crystal & symmetry & system & functional & remark & highest zone-center phonon frequency [cm⁻¹] & experimental value \\
\hline
Al$_{2}$PAs & R3m & -0.75% uniaxial strain along [11-20] & GFN1-xTB (tight binding) & without LO-TO splitting & 394 & - \\
WMoS$_{2}$Se$_{2}$ & P3m1 & - & PET-OMat-S+D3(BJ) (machine-learned potential) & without LO-TO splitting & 441 & - \\
Ga$_{3}$AlP$_{4}$ & Amm2 & -0.75% biaxial strain in the (001) plane & DFT (PBEsol) & without LO-TO splitting & 441 & - \\
TiN & P6$_{3}$/mmc & - & PET-MAD-S 1.6 (machine-learned potential) & without LO-TO splitting & 718 & - \\
SnGe$_{4}$Si & P3m1 & -0.75% biaxial strain in the (11-20) plane & GFN1-xTB (tight binding) & without LO-TO splitting & 354 & - \\
Al$_{2}$SeS & Pmn2$_{1}$ & - & PET-MAD-S 1.6 (machine-learned potential) & without LO-TO splitting & 462 & - \\
zinc-blende ZnO & - & -3% biaxial strain in the (110) plane & DFT (LDA) & without LO-TO splitting & 466 & unstrained ZnO (P63mc): highest zone-centre phonon = 551.7 cm⁻¹ (single crystal, 10 K, inelastic neutron scattering) \\
GaSbSTe$_{2}$ & R3m & - & PET-OMat-S+D3(BJ) (machine-learned potential) & without LO-TO splitting & 224 & - \\
Sc2PdO3S & P-6m2 & - & PET-OMat-S (machine-learned potential) & doubtful: it relaxed to a cell whose proportions differ from the given one's by over 8%; without LO-TO splitting & 508 & - \\
Hg$_{4}$Zn$_{4}$S$_{7}$Se & P3m1 & -1.5% uniaxial strain along [0001] & DFT (PBE) & without LO-TO splitting & 318 & - \\
AlBNP & P3m1 & - & DFT (PBEsol) & without LO-TO splitting & 853 & - \\
HfZr$_{3}$O$_{8}$ & Pmm2 & -1.6% biaxial strain in the (100) plane & DFT (PBE) & without LO-TO splitting & 684 & - \\
SnSe$_{2}$ & - & two-dimensional structure, +2% biaxial strain in its plane & SevenNet-0 (machine-learned potential) & without LO-TO splitting & 182 & - \\
W$_{3}$Fe & R-3m & - & PET-OMat-S (machine-learned potential) & without LO-TO splitting & 229 & - \\
zincblende MgSe & - & - & DFT (PBEsol) & without LO-TO splitting & 270 & - \\
hcp Lu & - & -2.25% uniaxial strain along [0001] & DFT (r2SCAN) & doubtful: the pseudopotential, basis or grid may have caused an error; without LO-TO splitting & 129 & - \\
LiBiO$_{3}$ & R-3 & - & MACE-MPA-0 (machine-learned potential) & without LO-TO splitting & 558 & - \\
Ba$_{2}$ZnN$_{2}$ & I4/mmm & -1% biaxial strain in the (100) plane & DFT (LDA) & without LO-TO splitting & 666 & - \\
Ti5NbO10 & Amm2 & - & MACE-MPA-0 (machine-learned potential) & without LO-TO splitting & 534 & - \\
zinc-blende GaAs & F-43m & +1.5% biaxial strain in the (110) plane & DFT (PBE) & without LO-TO splitting & 247 & unstrained GaAs (F-43m): highest zone-centre phonon = 267.5 cm⁻¹ (zone-centre TO phonon) \\
ScSbO$_{4}$ & I-4 & - & DFT (PBEsol) & without LO-TO splitting & 897 & - \\
Al2 Ga1 In1 N12 Sc8 & P1̄ & -1.5% isotropic strain within the (001) plane & DFT (PBE) & without LO-TO splitting & 706 & - \\
ScAl5N6 & R3 & - & DFT (PBEsol) & without LO-TO splitting & 742 & - \\
MoPt & P-6m2 & - & DFT (PBEsol) & without LO-TO splitting & 218 & - \\
TiO2 & Fm-3m & on the lattice of ZrO2 & DFT (r2SCAN) & without LO-TO splitting & 454 & unstrained TiO2 (rutile, P42/mnm): highest zone-centre phonon = 24.78 THz (B2g mode, Raman scattering) \\
PbCaTi$_{2}$O$_{6}$ & I-42m & - & PBE+U & without LO-TO splitting & 768 & - \\
rutile GeO2 & P42/mnm & +2% uniaxial strain along [001], other dimensions held & DFT (LDA) & without LO-TO splitting & 827 & unstrained GeO2 (rutile, P42/mnm): highest zone-centre phonon = 870 cm⁻¹ (B2g Raman) \\
hexagonal diamond Si & P63/mmc & +3% biaxial strain in the (0001) plane & EDIP (force field) & without LO-TO splitting & 625 & unstrained Si (4-layer polytype, P63/mmc): highest zone-centre phonon = 516 cm⁻¹ (powder, Raman at room temperature) \\
Sn4C3Ge & P-4m2 & - & PET-OMat-S (machine-learned potential) & without LO-TO splitting & 542 & - \\
TaRuZn$_{2}$ & Fm-3m & - & DFT (PBEsol) & without LO-TO splitting & 245 & - \\
MgZn$_{2}$HgSe$_{4}$ & Pmm2 & +0.5% biaxial strain in the (001) plane & DFT (PBE) & without LO-TO splitting & 290 & - \\
PbV$_{3}$O$_{8}$ & Cmmm & - & DFT (PBEsol) & without LO-TO splitting & 697 & - \\